Compound	Space group	Case	Theory	Remark	Result	lab value
corundum-type In2O3	R-3c	(0001) surface, 7.3 Å film	HSE06@PBE	-	computed bandgap energy 3.0 eV	bulk In2O3 (corundum type, R-3c): band gap = 3.0 eV (approximate)
monoclinic TcO2	P2_1/c, monoclinic	(010) surface plane, 7.1 Å slab	PBEsol	-	average nearest-neighbour interatomic distance 1.905 Å; vertical distance between the film's topmost and bottommost nuclei 6.913 Å; shortest interatomic distance d_min 1.845 Å	-
orthorhombic GeSe	-	freestanding sheet, 3 monolayers	HSE06@PBE	-	computed bandgap energy 1.4 eV	GeSe (Pnma): band gap = 1.26 eV (nanostructure, 4 layers, diffuse reflectance)
CrTiHfN3	I4mm	-	PET-OMat-S (machine-learned potential)	-	Hill shear modulus 128.6 GPa; isotropic Young's modulus in the Voigt–Reuss–Hill (VRH) scheme 327.3 GPa; elastic stiffness coefficient c11 433.6 GPa; elastic stiffness coefficient c12 163.2 GPa; elastic stiffness coefficient c13 127.5 GPa; elastic stiffness coefficient c33 458.5 GPa	-
rhombohedral HgZnSe2	R3m, rhombohedral	point defect In_Hg, -1% (0001) biaxial strain ({111} of the parent cubic lattice), 1 out of 7 replaced	SevenNet-l3i5 (machine-learned potential)	-	energy of substitution -0.9 eV	-
B6C3SeS2	-	freestanding sheet	PBEsol	doubtful	IP 4.8 eV	-
trigonal SiH	P-3m1, trigonal	freestanding sheet, 2 monolayers	rev-vdW-DF2	-	IP 5.3 eV	-
hexagonal MoSSe	P-6m2, hexagonal	point defect Sb_Se (site 2 of 2), on 1 of 12 sublattice sites	PBE+D3(BJ)	-	energy of substitution 1.9 eV	-
orthorhombic Pb3ZrTi2O9	Pmm2, orthorhombic	-	PBEsol	-	cell parameter a 3.963 Å; unit cell dimension b 11.79 Å; lattice parameter c 4.272 Å	-
HgCdTe2	Fdd2	-	PBEsol	-	average volume per atom 34 Å³ per atom	-
SnPS3	R-3	sheet, 1 layer	GLLB-SC	-	computed smallest valence-to-conduction band gap at the same k-point 3.155 eV	-
trigonal Al2AsSb	P3m1, trigonal	-	PBEsol	doubtful: it includes the strain energy of another functional's geometry	E_f -0.2 eV/atom	-
rhombohedral MoSeTe	R3m, rhombohedral	freestanding sheet, 1 layer thick	LDA	-	electron effective mass m* 0.59 m_e	-
orthorhombic Fe2CoNi	Pmmm, orthorhombic	-	EAM (force field)	-	Hill shear modulus 46.17 GPa; isotropic Young's modulus in the Voigt–Reuss–Hill (VRH) scheme 124.8 GPa; Voigt-Reuss-Hill Poisson ratio ν_VRH 0.352; polycrystalline longitudinal sound velocity 4.910 km/s; transverse wave speed c_T in a polycrystalline solid 2.348 km/s; Debye temperature from elastic constants 349.6 K	-
tetragonal BP	I-4m2, tetragonal	with +1.6% equibiaxial strain applied parallel to (001)	HSE03	-	computed largest gap near E_F 1.489 eV; computed energy gap between occupied and unoccupied states 1.489 eV	unstrained BP (adamantine, F-43m): band gap = 2.0 eV (300 K)
orthorhombic ZrSc2Ru3P3	Amm2, orthorhombic	-	PBE	-	E_f -1.2 eV/atom	-
rhombohedral Li16TaNbP8O	R3, rhombohedral	-	WC	-	computed largest gap near E_F 1.782 eV; computed energy gap between occupied and unoccupied states 1.782 eV	-
tetragonal Li6VBr7Cl	I4mm, tetragonal	-	PBEsol	doubtful: it includes the strain energy of another functional's geometry	E_f -1.6 eV/atom	-
rhombohedral Ba2PCl	R-3m, rhombohedral	(11-20) surface plane, 11.4 Å slab	LDA	-	surface energy 0.7 J/m²	-
Cd3In	Immm	-	PBEsol	-	cell parameter a 2.909 Å; unit cell dimension b 5.526 Å; lattice parameter c 11.09 Å; density 8.423 g/cc; average nearest-neighbour interatomic distance 2.909 Å; shortest interatomic distance d_min 2.909 Å	-
tetragonal KNi2Se2	I4/mmm, tetragonal	(100) surface plane, 3.9 Å slab	PBEsol	-	electron work function 4.4 eV	-
trigonal Pb3S2Se	P-3m1, trigonal	(11-20) surface plane, 8.4 Å slab	rev-vdW-DF2	doubtful: it includes the strain energy of another functional's geometry	surface energy 0.4 J/m²	-
monoclinic Ta2Nb2AsP3	Cm, monoclinic	-	r2SCAN	-	average volume per atom 16 Å³ per atom	-
SnSi2Ge3	Cm	C substituting for Ge (next to 2 Si and 2 Sn), under +2.4% of biaxial strain in the (001) plane, 1 in 15	LDA	doubtful: it includes the strain energy of another functional's geometry	energy of substitution 2.1 eV	-